DFT results

Formula; Space group; System; Theory; Remark; Volume [Å³/atom]; expt.
PbZn4S4Te; R3m; -; GGA-PBEsol; -; 23.3; -
rhombohedral lanthanum orthoferrite; -; uniaxially strained by -1% along [0001]; r²SCAN; -; 12.1; unstrained LaFeO3 (Pnma): volume = 12.11 Å³/atom (diffraction)
Nb3In; Pm-3n; +1% biaxial strain in the (110) plane; HSE; -; 18.5; unstrained Nb3In (Pm-3n): volume = 18.64 Å³/atom (diffraction)
Na2ZnSiSe4; I-42m; -; GGA-PBEsol; -; 22.0; -
Sr3La3P3TeSe2; Cm; -; r²SCAN; -; 30.6; -
HfNbC; R3m; -; HSE; -; 15.1; -
Sc4SnSiO4; Cmmm; -; MACE-MPA-0 (machine-learned potential); -; 16.6; -
ordered ZnS0.5Te0.5; P3m1; uniaxially strained by +3% along [0001]; GGA-PBEsol; -; 23.8; -
H3OI; R3m; -; r²SCAN+rVV10; doubtful: it relaxed to a cell whose proportions differ from the given one's by over 8%; 15.7; -
Ga4BAs3Sb2; Cm; -; PET-OMat-S (machine-learned potential); -; 23.8; -
Ta5Ru; Cmmm; uniaxially strained by +4.5% along [100]; HSE; -; 17.4; -
In2Ga2NAs3; P3m1; -; GGA-PBEsol; -; 22.4; -
GeH3Cl (germyl chloride); Cmc2_1; pressure: 4 GPa; PBEsol+D3(BJ)+SOC; -; 11.8; -
Ag2ScGaSSe3; P1; -; r²SCAN; -; 25.3; -
In3GaAl2Sb6; Pmm2; -; r²SCAN; -; 32.1; -
Ga3Al2P4As; R3m; -; r²SCAN; -; 20.8; -